DFT results

Formula, Space group, Functional, Calculated energy gap [eV], measured
PbSbO2I, #11, DFT-r2SCAN, 2.5, "PbSbO2I (alloy, I4/mmm): band gap = 2.48 eV (UV/Vis diffuse reflectance)"